DFT results

Formula & Space group & System & Theory & Remark & Result & experiment \\
\hline
rhombohedral K$_3$Cu(CN)$_4$ & R3c & - & r²SCAN+rVV10 & - & bulk modulus 22 GPa & - \\
sapphire (Al$_2$O$_3$) & - & temperature: 300 & Boltzmann equation in the hybrid HSE06 & - & mean lattice thermal conductivity at 300 K by the Boltzmann equation in HSE06 35.72 W/(m K); lattice thermal conductivity in its worst direction at 300 K by the Boltzmann equation in HSE06 34.53 W/(m K); ratio of the best direction's lattice thermal conductivity to the worst's at 300 K by the Boltzmann equation in HSE06 1.10; mean width of the phonons, as a share of their frequency, at 300 K by the Boltzmann equation in HSE06 0.74 %; share of the lattice thermal conductivity that is tunnelling between modes at 300 K by the Boltzmann equation in HSE06 1.73 % & thermal conductivity 29 W/(m K) (density 3800 kg/m3) \\
rhombohedral Mg$_2$GaCr$_3$S$_8$ (magnesium gallium chromium sulfide) & R-3m & temperature: 300, mass of: Ga, mass: 27.0 & Boltzmann equation in r²SCAN, with Ga's mass set to 27 & without scattering by spins & mean lattice thermal conductivity at 300 K by the Boltzmann equation in r2SCAN, with one element's mass changed 14.43 W/(m K); lattice thermal conductivity in its best direction at 300 K by the Boltzmann equation in r2SCAN, with one element's mass changed 15.21 W/(m K); lattice thermal conductivity in its worst direction at 300 K by the Boltzmann equation in r2SCAN, with one element's mass changed 12.88 W/(m K); ratio of the best direction's lattice thermal conductivity to the worst's at 300 K by the Boltzmann equation in r2SCAN, with one element's mass changed 1.18; mean lattice thermal conductivity with one isotope of each element at 300 K by the Boltzmann equation in r2SCAN, with one element's mass changed 14.62 W/(m K); lattice thermal conductivity along a at 300 K by the Boltzmann equation in r2SCAN, with one element's mass changed 15.21 W/(m K) & - \\
monoclinic BaMn$_2$O(AsO$_4$)$_2$ & C2 & - & r²SCAN+U, from the elastic constants & - & longitudinal sound speed of a polycrystal 4.70 km/s; shear sound speed of a polycrystal 2.52 km/s; Debye temperature from the elastic constants 338 K & - \\
tetragonal CdZn$_4$Se$_5$ (cadmium zinc selenide) & I-4m2 & - & G0W0 with spin-orbit coupling & - & calculated band gap 2.27 eV & Cd0.2Zn0.8Se (alloy, zincblende, F-43m): band gap 2.37 eV (film, 300 K, spectroscopic ellipsometry) \\
Ba3BiO & Pm-3m & - & r²SCAN+rVV10, with independent particles & - & film's extinction coefficient k at 193 nm 1.27; film's refractive index n at 193 nm 1.06; thickness for an optical density of 3 at 193 nm 88 nm & - \\
tetragonal MgHgSn$_2$P$_4$ (magnesium mercury tin phosphide) & I-4 & - & r²SCAN+rVV10 & - & lattice thermal conductivity in its best direction at 300 K by the Boltzmann equation in r2SCAN 4.81 W/(m K) & - \\
orthorhombic Ba(BF$_4$)F & Pmn2$_1$ & - & an optimally tuned hybrid with spin-orbit coupling & - & calculated band gap 13.00 eV & - \\
CrB-type ScSi & Cmcm & - & r2SCAN meta-GGA & - & magnetic moment 0.00 μB/atom & - \\
orthorhombic BaGd$_2$S$_4$ (barium gadolinium sulfide) & Pnma & - & Boltzmann equation in r²SCAN & without scattering by spins & ratio of the best direction's lattice thermal conductivity to the worst's at 300 K by the Boltzmann equation in r2SCAN 2.23; lattice thermal conductivity in its worst direction at 300 K by the Boltzmann equation in r2SCAN 2.00 W/(m K); mean lattice thermal conductivity in r2SCAN at 300 K 2.93 W/(m K) & - \\
ErPdCu4 & F-43m & - & r2SCAN meta-GGA & - & volume 14.1 Å³/atom & - \\
orthorhombic Mn-Pd-Zn compound Mn$_2$Pd$_5$Zn & Pbam & - & r2SCAN meta-GGA & - & largest atomic moment 4.15 μB; magnetisation 0.89 T; size of the spin polarisation at Fermi level 8 %; lead of parallel spins over the best other order 44 meV per magnetic atom & - \\
Nb2CuAl3 & R-3m & (11-20) surface & r2SCAN meta-GGA & - & work function 4.54 eV & - \\
orthorhombic CsErHgSe$_3$ (cesium erbium mercury selenide) & Cmcm & - & HSEsol & 4f moments left out & magnetic moment 0.00 μB/atom & - \\
ScInTe2 & R-3m & - & r2SCAN meta-GGA & - & free path beyond which half of the heat is carried at 300 K by the Boltzmann equation in r2SCAN 6.3 nm; share of the heat-carrying phonons' scattering that is by four-phonon collisions at 300 K by the Boltzmann equation in r2SCAN 23.0 % & - \\
orthorhombic ZrGe$_2$ (zirconium germanide) & Cmcm & - & r2SCAN meta-GGA & - & formation energy -0.63 eV/atom & - \\
Co2Ge & Pnma & - & r2SCAN meta-GGA & - & mean ε2 of the transitions between bands from 800 to 2500 nm 43.0; mean absorption of a small sphere in water from 700 to 1350 nm 4.76 μm² per μm³; mean absorption of a small sphere in water from 400 to 700 nm 17.2 μm² per μm³ & - \\
rhombohedral FeSb$_3$(PO$_4$)$_6$ & R3 & - & r²SCAN+U & - & lowest optical vibration 76 cm⁻¹ & - \\
CeFe2Al8 & Pbam & - & r2SCAN meta-GGA & - & largest atomic moment 1.67 μB; magnetisation 0.00 T; size of the spin polarisation at Fermi level 0.00 % & - \\
orthorhombic MgZn$_3$O$_4$ (magnesium zinc oxide) & Pmn2$_1$ & temperature: 300 & HSE06 hybrid DFT & - & lattice thermal conductivity along c at 300 K by the Boltzmann equation in HSE06 34.35 W/(m K) & - \\
trigonal Au-In-Ga compound Au$_2$InGa$_2$ & P-3m1 & - & r²SCAN+rVV10 & - & spin polarisation of the current, negative for the minority spin 0.00 %; root-mean-square Fermi velocity 12.14 10⁵ m/s; lowest plasma frequency of any direction 7.27 eV; resistivity times mean free path 10.0 10⁻¹⁶ Ω m²; resistivity times mean free path, along the best axis 9.4 10⁻¹⁶ Ω m²; resistivity times mean free path, along the worst axis 11.5 10⁻¹⁶ Ω m² & - \\
ilmenite-type NaNbO$_3$ & - & - & HSE06 hybrid DFT & - & calculated least direct gap 5.59 eV; calculated band gap with spin-orbit coupling 5.59 eV & NaNbO3 (Pbcm): smallest direct gap 4.45 eV (295 K, spectroscopic ellipsometry), band gap 3.28 eV (approximate) \\
orthorhombic SrZrSe$_3$ (strontium zirconium selenide) & Pnma & - & HSE06 hybrid DFT & - & calculated band gap 0.83 eV & - \\
tetragonal Sr$_2$ZnSi$_2$O$_7$ & P-42$_1$m & - & HSE06 hybrid DFT & - & calculated least direct gap 6.23 eV & - \\
K2Ga(CO3)(PO4) & P21/m & - & r2SCAN meta-GGA & - & volume 14.5 Å³/atom & - \\
rhombohedral GeAs$_2$Se$_4$ & R-3m & - & vdW-DF-cx & - & magnetic moment 0.00 μB/atom & - \\
monoclinic Ga$_3$AlN$_4$ (gallium aluminum nitride) & Cm & - & B3LYP & - & formation energy -0.79 eV/atom & - \\
orthorhombic Nd-Ag-Zn compound NdAgZn$_2$ & Pnma & - & r2SCAN meta-GGA & - & ratio of the second-greatest to the greatest of the three principal plasma energies 0.89; share of sunlight that a flat surface absorbs 37 %; transmittance of daylight through a film 10 nm thick 27 %; plasmonic quality −ε1/ε2 at 300 nm 0.287; reflectance at 300 nm 47 %; contrast of the reflectance between polarisations at 300 nm 3 points & - \\
hexagonal Ag-Zn compound AgZn$_3$ & P6$_3$/mmc & - & r2SCAN meta-GGA & - & volume 14.8 Å³/atom & - \\
monoclinic Na$_2$In$_2$GeSe$_6$ & Cc & - & r²SCAN+rVV10 & - & density 4.37 g/cm³; energy above competing phases -3 meV/atom; cohesive energy 3.35 eV/atom & density 4.38 g/cm³ (monoclinic, calculated from X-ray cell) \\
epsilon-VO(PO$_4$) & Cc & - & r2SCAN meta-GGA & - & static dielectric constant 12.2 & - \\
orthorhombic La-Rh-Ga compound La$_2$Rh$_4$Ga$_3$ & Cmce & - & r2SCAN meta-GGA & - & density 9.13 g/cm³; energy above competing phases 15 meV/atom; cohesive energy 5.10 eV/atom; states at Fermi level 0.40 per eV per atom & - \\